- PHF4 (tetrafluorophosphorane) (#14): r2SCAN+rVV10 magnetic moment per atom 0.00 μB per atom
- (11-21)-oriented AlBeAsTe surface (#186): r²SCAN γ_surf 0.83 J m-2
- Cs3AgAl4O8 (P-1), temperature: 300: Boltzmann equation in PET-MAD, on a structure that the potential relaxed and DFT didn't off-diagonal share of the lattice thermal conductivity at 300 K in an MLIP-based BTE calculation 39.11 %, 4ph share of the total scattering rate of heat-carrying phonons at 300 K (phonon BTE with an ML potential) 11.1 %, MLIP-BTE mean free path Λ_50 at 50% thermal conductivity accumulation at 300 K 1.8 nm, BTE-calculated a-axis lattice thermal conductivity κ_L at T = 300 K using a machine learning potential (MLP) 1.54 W/m-K, b-axis lattice thermal conductivity at 300 K (machine-learned interatomic potential, phonon BTE) 0.36 W/m-K, c-axis lattice thermal conductivity at 300 K from the Boltzmann transport equation with a machine-learned potential 1.34 W/m-K
- L1₁-ordered CuPt: r2SCAN, intrinsic part, bands filled at 300 K spin Hall conductivity (r2SCAN) 835 ħ/e S/cm, r2SCAN spin Hall conductivity with spin polarization parallel to the spin current 160 ħ/e S/cm
- Zn2SiS2 (#31): G₀W₀@r2SCAN (with r2SCAN's spin-orbit coupling added) calculated lowest direct G₀W₀ quasiparticle gap including SOC 2.01 eV, calculated energy of the minimum direct gap above E_g in G₀W₀ with SO coupling 0.00 eV
- (110)-oriented SnGeSbP surface (#99): r2SCAN+rVV10 γ_surf 0.57 J m-2
- beryl (Be3Al2Si6O18), temperature: 300: Boltzmann equation in r2SCAN mean κ_lat at T = 300 K obtained by solving the phonon Boltzmann equation with r2SCAN force constants 16.47 W/m-K, smallest principal value of the lattice thermal conductivity tensor at 300 K from the Boltzmann transport equation with r²SCAN 14.68 W/m-K, ratio of κ_L in the most conductive direction to that in the least conductive at 300 K (Boltzmann transport, r²SCAN) 1.37, mean fractional phonon linewidth at T = 300 K from r²SCAN Boltzmann transport calculations 1.03 %, fractional contribution of intermode tunnelling to κ_ph at T = 300 K from the phonon Boltzmann equation in r2SCAN 6.12 %; vs measured: thermal conductivity 8.4 W/(m K) (beryl, 273 K, mineral)
- WTi7N8 (#225): PBEsol calculated density 7.00 g/cc, formation energy with respect to competing phases 36 meV atom⁻¹, N(E_F) 0.41 per eV per atom
- CrAlB (Cmcm), spin-orbit: if heavy: linear response in r2SCAN λ 0.11
- CuK2O2 (#71), temperature: 300: Boltzmann equation in r2SCAN+U mean relative phonon linewidth at 300 K (r2SCAN+U) 3.9 %, proportion of κ_lat due to intermode phonon tunnelling at 300 K (Boltzmann transport, r²SCAN+U) 5.94 %
- SnRu4Sc3 (#146): r²SCAN formation energy -0.30 eV per atom
- NiNa2C4 (#12): HSE06 calculated minimum direct band gap 2.45 eV, calculated density 2.54 g/cc, formation energy with respect to competing phases 318 meV atom⁻¹
- Mn2CoN3 (#44): r2SCAN, for the best-conducting or the mean polarisation (remark: above a zero of ε1 at 1.13 eV that is too damped to count) energy of the first plasmon for the polarisation of highest conductivity or averaged over polarisations 9.76 eV
- SnWO4 (stannous tungstate) (#52), temperature: 300: r²SCAN highest principal lattice thermal conductivity (LTC) at 300 K from an r2SCAN phonon BTE calculation 2.08 W/m-K, isotope-pure κ_ph at T = 300 K, averaged over directions (BTE, r2SCAN) 1.93 W/m-K, four-phonon scattering fraction for heat-carrying modes at 300 K from the Boltzmann transport equation with r2SCAN 18.2 %, thermal-conductivity-weighted median phonon mean free path at 300 K from r2SCAN BTE calculations 2.0 nm, lattice thermal conductivity κ_a at 300 K from r2SCAN BTE calculations 2.08 W/m-K, κ_ph(300 K) parallel to b from the Peierls–Boltzmann equation at the r²SCAN level 1.86 W/m-K
- GaCa4LiAs4 (#8): r²SCAN formation energy -1.18 eV per atom
- (130)-oriented Bi2MgSr2 surface (#36): r2SCAN+rVV10 VBM depth below vacuum 3.35 eV
- MgAl3SiAs5 (C2221), temperature: 300: r²SCAN highest principal lattice thermal conductivity (LTC) at 300 K from an r2SCAN phonon BTE calculation 35.26 W/m-K, isotope-pure κ_ph at T = 300 K, averaged over directions (BTE, r2SCAN) 31.97 W/m-K, four-phonon scattering fraction for heat-carrying modes at 300 K from the Boltzmann transport equation with r2SCAN 11.4 %, thermal-conductivity-weighted median phonon mean free path at 300 K from r2SCAN BTE calculations 321.4 nm, lattice thermal conductivity κ_a at 300 K from r2SCAN BTE calculations 25.12 W/m-K, κ_ph(300 K) parallel to b from the Peierls–Boltzmann equation at the r²SCAN level 35.26 W/m-K
- RhFe2Na3As3 (#59): r²SCAN bulk modulus 49 GPa
- (001)-oriented Tc2Nb2C3 surface (#12): PBEsol workfunction 4.42 eV
- BaSi2 (barium silicide) (#141), spin-orbit: if heavy: isotropic Eliashberg theory in r2SCAN isotropic Eliashberg T_c 0.9 K; vs measured: BaSi2 (P-3m1): superconducting temperature 6.8 K (at the onset, from the electrical resistivity)
- InZn2CdO4 (#121): r²SCAN magnetic moment per atom 0.00 μB per atom
- tetragonal lead titanium oxide: HSE06 with spin-orbit coupling where it matters, averaged at 300 K average effective mass of holes with the HSE06 hybrid functional 0.56 mₑ
- Rh2Pt (Immm), start: PBEsol: G₀W₀@PBEsol electron lifetime at 2 eV (G0W0 on PBEsol) 3.7 fs, inelastic mean free path λ for electrons at 2 eV from one-shot GW with a PBEsol starting point 4.6 nm, G0W0/PBEsol hot-hole lifetime at 2 eV 2.6 fs, inelastic mean free path λ_h for holes at 2 eV from one-shot GW with a PBEsol starting point 1.2 nm, inelastic mean free path λ for electrons at 5 eV from one-shot GW with a PBEsol starting point 2.4 nm
- Li4C4Sb (#11): PBEsol calculated density 2.84 g/cc, formation energy with respect to competing phases 54 meV atom⁻¹, N(E_F) 0.19 per eV per atom